DFT results

When ScBe2Ge2 in P-3m1, no. 164 is calculated with r²SCAN, the magnetic moment is 0.0 μB per atom.
When CuGaF6 in R-3, no. 148 is calculated with r²SCAN, the largest atomic moment is 1.24 μB, the magnetisation is 0.00 T and the lead of parallel spins over the best other order is -2 meV per magnetic atom.
We ran r²SCAN on ordered Cs1.5Li1.5Sb in R-3m, no. 166 and found that its theoretical band gap is 1.6 eV.
When Sb2O3 in Cc, no. 9 is calculated with r2SCAN+rVV10, the volume is 16 Å³ per atom. Measurements on Sb2O3 (Fd-3m) find a volume of 17.34 Å³/atom (diffraction).
We ran r²SCAN on Ba3AgS3Cl in R3m, no. 160 and found that its density is 4.31 g/cm³, its energy above competing phases is 74 meV/atom and its cohesive energy is 4.41 eV/atom.
We ran r2SCAN+rVV10 on RbAcSiSe4 in P21/m and found that its electron effective mass is 0.79 electron masses.
When Tl2SbF5 in Fmm2, no. 42 is calculated with vdW-DF-cx, the density is 6.45 g/cm³.
We ran rev-vdW-DF2 on PbI4 in I4/mmm and found that its volume is 41 Å³ per atom.